Computed values

With PBEsol, we obtain for Sn3GeO8 (space group P2) (ε_[010] = -1%, uniaxial) a lattice parameter a of 4.673 Å, a lattice parameter b of 5.596 Å, a length of lattice vector c of 5.147 Å, a D_calc of 6.870 g/cc, a mean nearest-neighbour distance of 1.962 Å and a shortest center-to-vertex distance in the O coordination polyhedron of 1.883 Å.

With PBE, we obtain for Sr2HfRuO6 (space group P4/mmm) ((100)-plane biaxial strain: -2.4%) a spin polarization around the Fermi energy of -8.25 % and a ⟨σ∥⟩ (tension positive) of -6.599 GPa.

In the lab, ScN (Fm-3m) shows a Debye temperature of 721 K. Calculations on rock-salt scandium(III) nitride (space group Fm-3m) with PBEsol yield a vL (polycrystal) of 9.997 km/s, a polycrystalline transverse sound velocity of 6.191 km/s and a Debye temperature from elastic constants of 910.5 K.

With mBJ, we obtain for CdCo2SnO6 (space group R3) a CBM effective mass of 1.66 m_0.

Calculations on CsErSe4 (space group P4/nbm) (ε_[001] = -1.6%, uniaxial) with PBEsol (remark: not the ground state) yield a density of electronic states g(E) within roughly 0.4 eV on either side of the Fermi level of 0.906 states/eV per atom, a spin polarization around the Fermi energy of -77.97 %, a maximum local spin moment of 2.648 μB, an E_strain of 1.144 meV per atom and an axial stress under uniaxial loading (tensile positive) of -0.909 GPa.

With r²SCAN, we obtain for HMnO2 (space group Cmcm) (using the HCoO2 cell parameters) a density of electronic states g(E) within roughly 0.2 eV on either side of the Fermi level of 0.415 states/eV per atom, a spin polarization around the Fermi energy of 99.95 % and a maximum local spin moment of 3.743 μB.

With r²SCAN, we obtain for Ta3Ag (space group P2/m) an enthalpy of formation of 0.26 eV atom⁻¹.

With PBEsol, we obtain for tin monocarbide (space group P63mc) (+4.5% shear, axes [1-100] and [11-20]) a mean nearest-neighbour distance of 2.168 Å, a shortest center-to-vertex distance in the C coordination polyhedron of 2.167 Å and a first-shell C bond distance (max.) of 2.192 Å.

With r²SCAN, we obtain for YSc2AlN4 (space group I4/mmm) an enthalpy of formation of -1.76 eV atom⁻¹.

Calculations on Mg2OsH6 (space group Fm-3m) (+2% biaxial strain parallel to (111), zero out-of-plane strain) with PW91 yield an E_strain of 3.020 meV per atom and a ⟨σ∥⟩ (tension positive) of 3.515 GPa.

With r²SCAN, we obtain for aluminium nitride (space group Fm-3m) a direction-averaged hole mass mh (harmonic mean) of 0.576 m_0.

With LDA, we obtain for Ti2NbVS8 (space group Pmmm) a density of electronic states g(E) within roughly 0.4 eV on either side of the Fermi level of 0.509 states/eV per atom and a maximum local spin moment of 0.000 μB.

In experiments on AgHgAsS3 (Cc), the band gap is 1.9 eV (powder). With PBE+D3(BJ), we obtain for AgHgAsS3 (space group Cc) a theoretical band gap of 1.20 eV.

Calculations on GaSc2N3 (space group P-3m1) with PBE yield an enthalpy of formation of -1.25 eV atom⁻¹.

With HSE06+D3(BJ), we obtain for LiAgCSe3 (space group Cc) (at a pressure of 6 GPa) a theoretical smallest valence-to-conduction band gap at the same k-point of 1.990 eV.

Calculations on BaPbZr2O6 (space group Pm) with LDA yield a lowest q = 0 optical phonon frequency ν_opt (minus sign if imaginary) of -50.56 cm⁻¹.

Calculations on a freestanding sheet of BiSbSe3 with TPSS yield an ionization potential of 5.65 eV.

Measurements on Co (Fm-3m) find a bulk modulus of 182 GPa (300 K). With EAM (force field), we obtain for Co (space group Fm-3m) a compression modulus of 176 GPa.

Calculations on Ti8C5 (space group R-3m) ((0001)-plane biaxial strain: -3.6%) with LDA yield a volume of 11.2 Å3/atom.

With PBE, we obtain for Li3Ag3Sn2 (space group Pmm2) (+1% biaxial strain in the (001) plane) a volume of 18.6 Å3/atom.

With LDA, we obtain for ZrTaAlC (space group P63mc) a volume of 15.1 Å3/atom.

With PBE, we obtain for AgBiPBr (space group Pm) (at a pressure of 1.5 GPa) a theoretical band gap of 0.00 eV.

With SevenNet-l3i5 (machine-learned potential), we obtain for Sn2GeSiO8 (space group C2/m) a volume of 10.6 Å3/atom.

Calculations on Cd2SSe (space group P3m1) (+2.4% biaxial strain parallel to (10-10), zero out-of-plane strain) with PBE yield a mean nearest-neighbour distance of 2.643 Å, a shortest center-to-vertex distance in the Cd coordination polyhedron of 2.618 Å and a first-shell Cd bond distance (max.) of 2.742 Å.